At the r2SCAN level, B2 CoGa (Pm-3m) (+1% biaxial strain in the (111) plane) (remark: without LO-TO splitting) shows a highest Γ-point phonon frequency of 251 cm⁻¹.
According to PBEsol, tetragonal ordered Sc0.5In0.5N (P4/nmm, #129) has an elastic constant C13 of 131.0 GPa, an elastic constant C33 of 317.7 GPa, an elastic constant C44 of 135.4 GPa, a Poisson's ratio (Hill) of 0.240, a vL (polycrystal) of 7.373 km/s and a polycrystalline shear wave velocity of 4.312 km/s.
At the vdW-DF3-opt2 level, tetragonal CsRbMgSe2 (I-4m2, #119) shows a harmonic mean of the directional hole effective masses of 2.763 m0.
At the HSE06 level, trigonal Al3NP2 (P3m1, #156) shows a ΔEf of -0.68 eV per atom.
At the r2SCAN level, trigonal RbKAg2Te2 (P-3m1, #164) (remark: without LO-TO splitting) shows a highest Γ-point phonon frequency of 133 cm⁻¹.
According to PET-OMAD-S+D3(BJ) (machine-learned potential), orthorhombic K4Cu4SeS3 (Imm2, #44) (-1.2% biaxial strain in the (010) plane) has a frequency of the lowest Γ-point optical mode (negative values denote imaginary frequencies) of 67.50 cm⁻¹.
At the EAM (force field) level, Zr3CuPtNiAl3 (P-6) (remark: without LO-TO splitting) shows a highest Γ-point phonon frequency of 322 cm⁻¹.
According to r2SCAN, β-cobalt pyroarsenate (C2/m, #12) (at 10 GPa) has an average volume per atom of 11.0 Å3/atom. Measurements on Co2As2O7 (P-1) at ambient pressure find a volume of 11.81 Å³/atom (295 K, diffraction).
At the PBEsol level, orthorhombic Sr2Ni2Si5Ge (Amm2, #38) (remark: without LO-TO splitting) shows a highest Γ-point phonon frequency of 358 cm⁻¹.
At the AK13 level, cubic KAgNaIrH6 (F-43m, #216) (remark: doubtful) shows an electron effective mass of 6.53 m0.
At the LDA level, triclinic CaHgIn2F10 (P-1, #2) (remark: doubtful) shows a harmonic mean of the directional hole effective masses of 4.526 m0.
According to PBEsol+U, tetragonal Ba2MgCrO6 (I4/mmm, #139) (on the lattice of Sr2MgCrO6) has a theoretical VBM–CBM gap of 0.67 eV.